{"formula": "monoclinic iron(III) oxyhydroxide", "sg": "Pm, No. 6", "measured": "FeO(OH) (Cmc21): volume 9.31 Å³/atom (diffraction)", "xc": "r2SCAN+rVV10", "volume [Å³ per atom]": 9}
{"formula": "Ruddlesden-Popper SrLa₂Al₂O₇", "xc": "PBE", "volume [Å³ per atom]": 12}
{"formula": "EuIn2", "sg": "P-3m1", "measured": "EuIn2 (P63/mmc): volume 28.11 Å³/atom (diffraction)", "xc": "PBE", "volume [Å³ per atom]": 28}
{"formula": "orthorhombic antimony sesquioxide", "sg": "Pccn, No. 56", "measured": "volume 16.50 Å³/atom (diffraction)", "xc": "r2SCAN", "volume [Å³ per atom]": 17}
{"formula": "tetragonal Ni₉Si₄B₂", "sg": "I-42m, No. 121", "xc": "r2SCAN", "volume [Å³ per atom]": 10}
{"formula": "rhombohedral KGa(CO₃)₂", "sg": "R-3, No. 148", "xc": "r2SCAN", "volume [Å³ per atom]": 12}
{"formula": "orthorhombic Na₂NiO₂", "sg": "Cmc2₁, No. 36", "measured": "volume 11.84 Å³/atom (diffraction)", "xc": "r2SCAN", "volume [Å³ per atom]": 12}
{"formula": "orthorhombic GdPtIn₂", "sg": "Cmcm, No. 63", "xc": "r2SCAN", "volume [Å³ per atom]": 22}
{"formula": "Pb2CuReO6", "sg": "P-1", "xc": "r2SCAN", "volume [Å³ per atom]": 18}
{"formula": "monoclinic Ba₂Co₂O₅", "sg": "Cc, No. 9", "xc": "r2SCAN+U", "volume [Å³ per atom]": 16}
{"formula": "orthorhombic MnNb₄N₅", "sg": "Pmm2, No. 25", "xc": "r2SCAN", "volume [Å³ per atom]": 11}
{"formula": "SrCaVO4", "sg": "P4/nmm", "xc": "r2SCAN+U", "volume [Å³ per atom]": 13}